crystal & space group & system & expt. & method & remark & result \\
\hline
Cd3P2 & Pn-3m & - & Cd3P2 (P42/nmc): formation enthalpy = -100.9 kJ/mol, or -0.20909 eV/atom (298 K) & rSCAN & doubtful: it includes the strain energy of another functional's geometry & formation energy 0.07 eV per atom \\
trigonal ordered AlSe$_{0.5}$S$_{0.5}$ & P3m1 & +1.6% biaxial strain parallel to (0001), zero out-of-plane strain & - & PBE+D3(BJ) & - & lowest optical phonon at the zone centre (negative if imaginary) 23.75 cm⁻¹ \\
tetragonal PbRuBa$_2$O$_6$ & P4/mmm & - & - & GGA-PBE & - & volume 15.3 Å³ per atom \\
tetragonal FeCuCa$_2$O$_4$ & P4/mmm & - & - & HSE & - & net magnetic moment 0.41 μB per atom \\
triclinic HgMgAg$_2$As$_2$S$_6$ & P1 & - & - & r²SCAN & - & mean electron effective mass 0.53 electron masses \\
Zn2V3O8 & P31c & - & - & PBE+U & - & lattice constant a 5.925 Å; lattice constant c 9.538 Å \\
tetragonal Co$_6$NbTi & P4/mmm & ε_[001] = -2%, uniaxial & - & SevenNet-0 (machine-learned potential) & - & volume 11.8 Å³ per atom \\
orthorhombic PdCoFe$_2$ & Pmmm & - & - & GGA-PBE & - & net magnetic moment 1.84 μB per atom \\
rock-salt VC & Fm-3m & - & - & GFN1-xTB (tight binding) & without LO-TO splitting & highest zone-center phonon frequency 434 cm⁻¹ \\
tetragonal GeO & P4/nmm & at 1 GPa & - & LDA & - & volume 12.8 Å³ per atom \\
Ba-I & - & - & C44 = 9.5 GPa (300 K, inelastic neutron scattering), Poisson's ratio = 0.28 (bcc), longitudinal speed of sound = 2.16 km/s, transverse speed of sound = 1.28 km/s, Debye temperature = 110.5 K (calorimetric, T^3 term of the low-temperature heat capacity) & GGA-PBE & - & elastic constant C44 10.13 GPa; Poisson's ratio (Hill average) 0.240; longitudinal speed of sound in a polycrystal 2.095 km/s; transverse speed of sound in a polycrystal 1.225 km/s; elastic Debye temperature 101.2 K \\
Fe3Si & Pm-3m & - & - & GGA-PBEsol & without LO-TO splitting & highest zone-center phonon frequency 353 cm⁻¹ \\
rhombohedral SnMg$_2$GeO$_6$ & R3 & - & - & HSE & - & computed smallest direct gap 4.011 eV \\
cubic ordered NaBr$_{0.25}$Cl$_{0.75}$ & Pm-3m & (001) plane strained biaxially by +3% & - & revPBE+D3(BJ) & - & computed band gap 4.98 eV \\
trigonal Ga$_2$InScO$_6$ & P3m1 & (0001) plane strained biaxially by +1% & - & GGA-PBEsol & doubtful & hole mass (harmonic mean over directions) 0.653 m_e \\
MoCrO6 & Amm2 & - & - & rev-vdW-DF2 & - & density 3.611 g/cm³; mean distance to the nearest neighbour 1.693 Å; lattice constant a 6.914 Å; lattice constant b 5.714 Å; lattice constant c 5.680 Å; mean distance from the Mo site to its 6 nearest neighbours 1.980 Å \\